Computed values

At the r²SCAN level, the (0 0 1) surface plane of Ba<sub>3</sub>Er<sub>2</sub>O<sub>5</sub>I<sub>2</sub> in I4/mmm (remark: 4f levels left out) shows a semi-local DFT ionization potential (IP) of 6.63 eV and an electron affinity at the semilocal level of 2.34 eV. According to r2SCAN+rVV10, the (1 0 0) surface plane of FeSb<sub>3</sub>O<sub>7</sub> in P2<sub>1</sub> has a semi-local DFT ionization potential (IP) of 5.52 eV and an electron affinity at the semilocal level of 4.21 eV. At the r2SCAN+rVV10 level, the (3 1 0) surface plane of copper magnesium indium telluride CuMgInTe<sub>3</sub> in C222<sub>1</sub> (against: Si) shows a semi-local DFT ionization potential (IP) of 5.04 eV and an electron affinity at the semilocal level of 4.10 eV. At the r2SCAN+rVV10 level, the (1 0 0) surface plane of AgIn<sub>2</sub>AsTe<sub>2</sub> in I-4m2 shows a semi-local DFT ionization potential (IP) of 4.93 eV and an electron affinity at the semilocal level of 4.81 eV. At the r2SCAN+rVV10 level, the (1 1 0) surface plane of MgGa<sub>2</sub>SiN<sub>4</sub> in Pmn2<sub>1</sub> (against: InP) (remark: about 0.6 eV more on a face of like energy) shows a semi-local DFT ionization potential (IP) of 5.55 eV and an electron affinity at the semilocal level of 2.13 eV. At the r2SCAN+rVV10 level, the (110) surface of ZnGa2GeN4 in I-42m (against: GaN) shows a semi-local DFT ionization potential (IP) of 6.18 eV and an electron affinity at the semilocal level of 4.09 eV. At the r²SCAN level, the (1 1 0) surface plane of chalcopyrite CuInSe<sub>2</sub> in I-42d shows a semi-local DFT ionization potential (IP) of 5.01 eV and an electron affinity at the semilocal level of 4.85 eV. Experiment gives CuInSe2 (I-42d) an electron affinity of 4.58 eV. Experiment gives CuInSe2 (I-42d) an ionisation energy of 5.65 eV (single crystal, (011) face, photoelectron spectroscopy). According to r2SCAN+rVV10, the (1 1 0) surface plane of cubic pyrochlore Y<sub>2</sub>Ge<sub>2</sub>O<sub>7</sub> has a semi-local DFT ionization potential (IP) of 5.83 eV and an electron affinity at the semilocal level of 1.66 eV. According to r2SCAN+rVV10, the (1 1 0) surface plane of strontium calcium zirconium oxide Sr<sub>2</sub>CaZr<sub>3</sub>O<sub>9</sub> in P4/mmm (atoms: as cut, against: water) has a semi-local DFT ionization potential (IP) of 8.53 eV and an electron affinity at the semilocal level of 4.63 eV. According to r2SCAN+rVV10, the (1 0 0) surface plane of bismuth oxide BiO<sub>2</sub> in C2/c (atoms: as cut, against: InP) has a semi-local DFT ionization potential (IP) of 3.62 eV and an electron affinity at the semilocal level of 2.26 eV. At the r2SCAN+rVV10 level, the (110) surface of KLaW2O8 in C2/m shows a semi-local DFT ionization potential (IP) of 6.46 eV and an electron affinity at the semilocal level of 2.31 eV. At the r2SCAN+rVV10 level, the (0 1 0) surface plane of ZnSbO<sub>2</sub>Cl in P2<sub>1</sub>/m (atoms: as cut) shows a semi-local DFT ionization potential (IP) of 5.66 eV and an electron affinity at the semilocal level of 2.51 eV. At the r2SCAN+rVV10 level, the (1 0 0) surface plane of potassium magnesium phosphide KMgP in P4/nmm (against: water) (remark: about 0.5 eV less on a face of like energy) shows a semi-local DFT ionization potential (IP) of 3.78 eV and an electron affinity at the semilocal level of 1.29 eV. At the r2SCAN+U level, the (001) surface of CaVP2O7 in P-1 shows a semi-local DFT ionization potential (IP) of 4.80 eV and an electron affinity at the semilocal level of 1.49 eV. According to r2SCAN+rVV10, the (0 0 1) surface plane of copper gallium selenide CuGa<sub>5</sub>Se<sub>8</sub> in P-42m has a semi-local DFT ionization potential (IP) of 5.26 eV and an electron affinity at the semilocal level of 4.41 eV. According to r²SCAN, the (1 1 0) surface plane of silver cadmium aluminum sulfide AgCd<sub>2</sub>AlS<sub>4</sub> in Pmn2<sub>1</sub> has a semi-local DFT ionization potential (IP) of 6.31 eV and an electron affinity at the semilocal level of 4.32 eV.